Measurements on LiNi2P2 (I4/mmm) find a volume of 13.04 Å³/atom (diffraction).
Q: What does hybrid DFT (HSE06) give for LiNi2P2 (space group I4/mmm)?
A: The cell volume per atom is 12.7 Å³/atom.

Task: estimate the DFT (PBEsol) result for YSc3Ag4 (space group P4/mmm).
Answer: bulk elastic modulus 87 GPa

Task: estimate the HSE12s result for eta-Sn4Au (space group Ccce, orthorhombic).
Answer: theoretical band-gap energy 0.00 eV

Q: What does hybrid DFT (HSE06) give for WMoRhAg (space group Pmmm)?
A: The formation energy from the elements is 0.40 eV per atom.

Task: estimate the DFT (r2SCAN) result for CaMgO2 (space group Pmmn, orthorhombic).
Answer: formation energy from the elements -3.04 eV per atom

Q: What does hybrid DFT (HSE06) give for Ag3Pd2Mg3 (space group P-62m, hexagonal) (remark: doubtful: it includes the strain energy of another functional's geometry)?
A: The formation energy from the elements is -0.45 eV per atom.

Task: estimate the DFT (r2SCAN) result for InGaAsSb (space group P3m1, trigonal) (+0.75% biaxial strain in the (11-20) plane).
Answer: out-of-plane strain normal to (11-20) -0.520 %

Task: estimate the DFT (r2SCAN) result for LaYO3 (space group P3m1) (3 + 3 superlattice).
Answer: cell volume per atom 15.0 Å³/atom